DFT results

At the LDA level, ZnPb$_3$ (space group #225) shows a density of states within about 0.2 eV of the Fermi level of 0.417 states/eV per atom and a mean Fermi velocity of 11.88 10⁵ m/s.
As measured, CuMnO2 (C2/m) has a volume of 11.38 Å³/atom (diffraction). At the SevenNet-l3i5 (machine-learned potential) level, CuMnO2 (space group C2/m) shows a volume of 12.1 Å³ per atom.
According to HSE06, ZrSSe (space group #156) (-2.4% axial strain in the [11$\bar{2}$0] direction) has a calculated smallest direct gap of 1.741 eV.
At the rigid-ion Morse (force field) level, Mg$_2$SnGeO$_6$ (space group #146) shows a lowest optical phonon at the zone centre (negative if imaginary) of 179.6 cm⁻¹.